Calculations on Sn3HfO8 (Cm, No. 8) with DFT-r2SCAN yield a computed maximum bandgap in the neighbourhood of the Fermi energy of 3.007 eV and a computed E_gap (HOMO-LUMO) of 3.007 eV.
Calculations on a neutral Co-site vacancy (V_Co) in CoFrBr3 (P63/mmc, No. 194) (30-atom simulation cell) with DFT-r2SCAN yield a computed maximum bandgap in the neighbourhood of the Fermi energy of 1.186 eV and a computed E_gap (HOMO-LUMO) of 0.000 eV.
With DFT (LDA), we obtain for a Hg dopant on a Li site (Hg_Li) in Pb2AlLiO6 (R3, No. 146) (1-in-4 replacement) a computed maximum bandgap in the neighbourhood of the Fermi energy of 0.391 eV and a computed E_gap (HOMO-LUMO) of 0.000 eV.
Calculations on a Cr dopant on an Al site (Cr_Al) in rhombohedral AlBiO3 (1-in-8 replacement) with GW (G0W0@r2SCAN) yield a computed maximum bandgap in the neighbourhood of the Fermi energy of 3.097 eV and a computed E_gap (HOMO-LUMO) of 3.097 eV.
With DFT-HSE06, we obtain for a neutral O-site vacancy (V_O) (next to 1 Ge and 1 Si) in GeSiO4 (P2221, No. 17) (24-atom simulation cell) a computed maximum bandgap in the neighbourhood of the Fermi energy of 6.035 eV and a computed E_gap (HOMO-LUMO) of 6.035 eV.
With evGW0@PBEsol, we obtain for Y2SrTe4 (Cmcm, No. 63) a computed maximum bandgap in the neighbourhood of the Fermi energy of 1.240 eV and a computed E_gap (HOMO-LUMO) of 1.240 eV.
Calculations on Al10Pb2Ga13N25 (P1, No. 1) (pair in the close arrangement) with DFT-r2SCAN yield a computed maximum bandgap in the neighbourhood of the Fermi energy of 1.721 eV and a computed E_gap (HOMO-LUMO) of 0.554 eV.
Experiment gives undoped Sb2Te3 (R-3m) a band gap of 0.28 eV. Calculations on Bi substituting for Sb in rhombohedral Sb2Te3 (R-3m) (1 in 14) with PBE0 yield a computed maximum bandgap in the neighbourhood of the Fermi energy of 0.946 eV and a computed E_gap (HOMO-LUMO) of 0.946 eV.
Measurements on undoped Cu2MgSiS4 (orthorhombic, Pmn21) find a band gap of 3.2 eV. With evGW@r2SCAN, we obtain for a Sb dopant on a Si site (Sb_Si) in wurtzite-stannite Cu2MgSiS4 (1-in-4 replacement) a computed maximum bandgap in the neighbourhood of the Fermi energy of 1.088 eV and a computed E_gap (HOMO-LUMO) of 0.881 eV.
Calculations on Sn substituting for As (next to 1 Al and 3 Ga) in Ga3Al3P4As2 (Pm) (1 in 4) with DFT-r2SCAN yield a computed maximum bandgap in the neighbourhood of the Fermi energy of 0.622 eV and a computed E_gap (HOMO-LUMO) of 0.000 eV.
As measured, undoped InGaZnO4 (R-3m) has a band gap of 3.27 eV (powder, optical gap). With DFT-HSE06, we obtain for an As dopant on an In site (As_In) in InGaZnO4 (IGZO) (R3m, No. 160) (1-in-4 replacement) a computed maximum bandgap in the neighbourhood of the Fermi energy of 2.307 eV and a computed E_gap (HOMO-LUMO) of 2.307 eV.
Calculations on an In dopant on a Zn site (In_Zn) in chalcopyrite zinc silicon nitride (1-in-8 replacement) with r2SCAN+D3(BJ)-ATM yield a computed maximum bandgap in the neighbourhood of the Fermi energy of 3.241 eV and a computed E_gap (HOMO-LUMO) of 0.000 eV.